FeCa<sub>2</sub>P<sub>2</sub> (Ibam, orthorhombic) by DFT-PBE -> atomic volume 21 Å3/atom
PaO2Cl (Cmcm) by r2SCAN+rVV10 -> atomic volume 20 Å3/atom
CsSr2ReO6 (P21) by DFT-r2SCAN -> atomic volume 16 Å3/atom
Na2SiS3 (Cc) by r2SCAN+rVV10 -> atomic volume 23 Å3/atom
MnMg<sub>2</sub>LiTe<sub>4</sub> (I-42m, tetragonal) by DFT-PBE -> atomic volume 33 Å3/atom
Mo<sub>5</sub>Si<sub>2</sub>P (Fmmm, orthorhombic) by DFT-PBE -> atomic volume 14 Å3/atom
Cs2LiTlCl6 (Fm-3m) by r2SCAN+rVV10 -> atomic volume 28 Å3/atom
MnSmCsSe<sub>3</sub> (Cmcm, orthorhombic) by r2SCAN+rVV10 -> atomic volume 31 Å3/atom [observed: volume 31.32 Å³/atom (153 K, diffraction)]